DFT results

C8H8O2Se (P-1) by r2SCAN+rVV10 → volume per atom 9.6 Å3/atom
AlGa2SrGe (Imm2, #44) by r²SCAN → volume per atom 21.4 Å3/atom
Ir3Ni (C2/m, #12) by r²SCAN → volume per atom 13.5 Å3/atom
PuLi2SbS4 (P2/m, #10) by r²SCAN → volume per atom 21.0 Å3/atom
NiS (P42/mnm) by r²SCAN → volume per atom 16.0 Å3/atom [lab value: NiS (R3m): volume = 13.96 Å³/atom (diffraction)]
BaK2SbH (P4/mmm, #123) by r2SCAN+rVV10 → volume per atom 30.6 Å3/atom
Ag3Ni2Y2 (Cmmm, #65) by r²SCAN → volume per atom 18.9 Å3/atom
Sr2PtAs2 (C2/m) by r2SCAN+rVV10 → volume per atom 25.5 Å3/atom
OsAgOCl4 (P-1, #2) by r2SCAN+rVV10 → volume per atom 21.9 Å3/atom
LaI2F (R3m, #160) by r2SCAN+rVV10 → volume per atom 31.2 Å3/atom
Na4ScPa3Te8 (R-3m) by r2SCAN+rVV10 → volume per atom 30.7 Å3/atom
C19H31ClN2O (P1, #1) by r2SCAN+rVV10 → volume per atom 8.3 Å3/atom